Simulation summary

According to OFR2, VWTa2C4 in R-3m has a reflectance at 589 nm of 51.66 %, a real part of the complex refractive index at 589 nm of 2.506, an Im(ñ) at 589 nm of 2.906, a real part of the complex refractive index at 193 nm of 2.127 and an Im(ñ) at 193 nm of 2.372. According to HSE12s, rhombohedral BiCaSSe in R3m has a near-Fermi-level density of states (DOS, window half-width ≈ 0.2 eV) of 0.487 states/eV per atom and an average v$_F$ of 4.567 10⁵ m/s. According to DFT-PBEsol, Fe5Co6In in Immm (+1.6% biaxial strain in the (001) plane) has an a of 4.081 Å, a lattice constant b of 5.844 Å, a lattice parameter c of 11.91 Å, a density of 8.741 g/cm^3, a mean nearest-neighbour distance of 2.407 Å and a d$_{min}$(Fe–first shell) of 2.369 Å. At the DFT-HSE06 level, orthorhombic Na$_2$Se$_3$Si in Cmc2$_1$ shows an average electron effective mass of 0.30 m_0. According to HSE12, S2As2O9 in P21/c (at 2 GPa) has a calculated energy gap of 6.5 eV. At the DFT-HSE06 level, monoclinic NbO$_6$Pb$_2$Y in C2/m (+2.4% (001) biaxial strain, out-of-plane dimension fixed) shows a calculated direct gap E$_g$,dir of 3.368 eV and a ⟨σ$_∥$⟩ (tension positive) of 7.112 GPa. At the DFT-r2SCAN level, chalcopyrite As$_2$CdSn shows a volume per atom of 28 A^3/atom. According to DFT-r2SCAN, trigonal Al$_3$Ga$_3$N$_2$P$_4$ in P3m1 has a formation enthalpy of -0.5 eV atom⁻¹. At the DFT-HSE06 level, orthorhombic Au$_2$Ga$_2$Sr in Fddd (in the unit cell of SrRh$_2$Ga$_2$) shows a calculated energy gap of 0.0 eV. According to DFT-r2SCAN, cubic CoLiMgPb in F-43m (remark: doubtful) has a maximum spin magnetic moment on a single atom of 1.759 Bohr magnetons. At the DFT-r2SCAN level, trigonal As$_2$In$_6$N$_3$P in P3m1 (ordered, space group P3m1, 0% unlike pairs) shows an a of 3.901 Å, a lattice parameter c of 19.16 Å, a density of 5.996 g/cm^3 and a mean nearest-neighbour distance of 2.323 Å. At the DFT-r2SCAN level, tetragonal GeTe$_2$Zn in P4/mmm shows a formation enthalpy of -0.1 eV atom⁻¹. At the DFT-HSE06 level, WAg12 in Im-3 shows a calculated energy gap of 0.0 eV. According to DFT-r2SCAN, tetragonal Fe$_2$NiSi in P4/mmm has a density of 7.349 g/cm^3, a mean nearest-neighbour distance of 2.434 Å, an a of 3.443 Å, a lattice parameter c of 3.784 Å and an average of the 12 shortest interatomic distances from the Si site of 2.517 Å. According to DFT (LDA), monoclinic Cu$_4$Hf$_2$SSe$_5$ in Pm (remark: doubtful: it includes the strain energy of another functional's geometry) has a formation enthalpy of -0.8 eV atom⁻¹. According to DFT-PBEsol, orthorhombic Co$_2$NiPt in Pmma (at 8 GPa) has a longest center-to-vertex distance in the Ni coordination polyhedron of 2.660 Å and a volumetric change of -3.006 %. At the OFR2 level, tetragonal CdO$_4$Sn$_3$ in I4mm (at 6 GPa) shows a calculated direct gap E$_g$,dir of 1.096 eV. According to MACE-MPA-0 (machine-learned potential), trigonal Be$_3$Hg$_3$SeTe$_5$ in P3m1 has a Hill shear modulus of 17.15 GPa, a Young's modulus (Voigt–Reuss–Hill average) of 45.92 GPa, a C11 of 68.00 GPa, a C12 of 34.62 GPa, a C13 of 30.54 GPa and a C33 of 105.6 GPa. According to PET-OMAD-S (machine-learned potential), tetragonal HgPb$_2$SSe$_2$ in I4mm has a formation enthalpy of -0.4 eV atom⁻¹. At the PBEsol+DMFT level, tetragonal Co$_3$MnNi$_2$Pt$_2$ in P-4m2 shows a largest persistent d-electron local moment in the paramagnet of 3.517 Bohr magnetons and a maximum equal-time d-shell moment of 3.694 Bohr magnetons. At the optB88-vdW level, rhombohedral Pb$_2$S$_5$Zn$_3$ in R3m (at 4.5 GPa) shows a calculated direct gap E$_g$,dir of 0.918 eV. At the DFT-PBEsol level, orthorhombic Co$_6$Mn$_5$Si in Immm (biaxial ε$_∥$ = +3%, (001) plane) shows a near-E$_F$ spin polarization of 68.25 %, a maximum spin magnetic moment on a single atom of 2.754 Bohr magnetons and a ⟨σ$_∥$⟩ (tension positive) of 11.59 GPa. According to SOGGA, hexagonal Al in P6/mmm has a calculated energy gap of 0.0 eV. Experimentally, Al (phase not stated) has a band gap of 0 eV (a metal, no gap). At the AM05 level, trigonal FeIr$_2$ in P-3m1 (spin-parallel state) shows a total magnetic moment per atom of 0.8 μ_B/atom. According to rMGGAC, rhombohedral BiCd$_2$InO$_6$ in R3 has an average electron effective mass of 0.18 m_0. At the SevenNet-0 (machine-learned potential) level, orthorhombic IrO$_4$Ru in Pmn2$_1$ (remark: without LO-TO splitting) shows a highest-frequency Γ mode without LO–TO splitting of 650 1/cm. According to PET-MAD-S 1.6 (machine-learned potential), tetragonal GeMgSe$_2$ in P4/mmm has a formation enthalpy of -0.8 eV atom⁻¹. At the HSEsol level, monoclinic KPb$_2$Rb$_3$Zn$_2$ in Pm shows a calculated direct gap E$_g$,dir of 0.769 eV. According to DFT-r2SCAN, trigonal NbNi$_2$TiZn$_2$ in P-3m1 (biaxial ε$_∥$ = -0.75%, (0001) plane) has an out-of-plane strain normal to (0001) of 0.479 %. According to DFT-HSE06, tetragonal O$_3$SnSr (-3.6% [110] uniaxial strain) has a calculated energy gap of 3.8 eV. As measured, unstrained O3SnSr (Pnma) has a band gap of 3.88 eV (powder, optical absorption edge). According to DFT-r2SCAN, hexagonal Pb$_3$S$_2$Te in P6$_3$mc has a calculated energy gap of 1.5 eV. According to DFT-PBEsol, tetragonal InPd$_3$Y$_2$ in P4/mmm has a volume per atom of 20 A^3/atom.